Calculated properties

With r2SCAN meta-GGA, we obtain for Co1 Si3 Th1 (I4mm) a bulk modulus of 139 GPa.
Calculations on Ca3Bi2Al2O3 (R32) with r2SCAN meta-GGA yield a bulk modulus of 53 GPa.
Calculations on Ni1 P1 Ru1 (F-43m) with r2SCAN meta-GGA yield a bulk modulus of 240 GPa.
With r2SCAN meta-GGA, we obtain for Li1 O30 Ti12 Zn5 (Amm2) a bulk modulus of 174 GPa.
With r2SCAN meta-GGA, we obtain for Ga1 La1 Se3 (Pnma) a bulk modulus of 69 GPa.
Calculations on Y2MgNSe2F (P-1) with r2SCAN meta-GGA yield a bulk modulus of 80 GPa.
With r2SCAN meta-GGA, we obtain for Mo1 Nb1 Ni6 (P-6m2) a bulk modulus of 242 GPa.
With r2SCAN meta-GGA, we obtain for MnTi2O5 (C2/c) a bulk modulus of 174 GPa.
Calculations on chalcopyrite GaAlAs2 with r2SCAN+rVV10 yield a bulk modulus of 76 GPa.
With r2SCAN+rVV10, we obtain for Ni2 Sr2 Zn1 (P-3m1) a bulk modulus of 36 GPa.
With r2SCAN+rVV10, we obtain for Se2 Sn1 (P-1) a bulk modulus of 33 GPa.
With r2SCAN meta-GGA, we obtain for Ba2 N1 O8 S1 Ta7 (P4/nmm) a bulk modulus of 162 GPa.
With r2SCAN meta-GGA, we obtain for Ge1 Ni1 Pt1 (P4/nmm) a bulk modulus of 204 GPa.
Calculations on Li1 O4 Re1 (I41cd) with r2SCAN meta-GGA yield a bulk modulus of 30 GPa.
With r2SCAN meta-GGA, we obtain for Cu1 La1 Sb2 (I4/mmm) a bulk modulus of 70 GPa.
With r2SCAN+rVV10, we obtain for Ge1 O3 Sr1 (Pm-3m) a bulk modulus of 199 GPa. Measurements on Ge1 O3 Sr1 (Pm-3m) find a bulk modulus of 194 GPa (powder X-ray diffraction in a diamond anvil cell).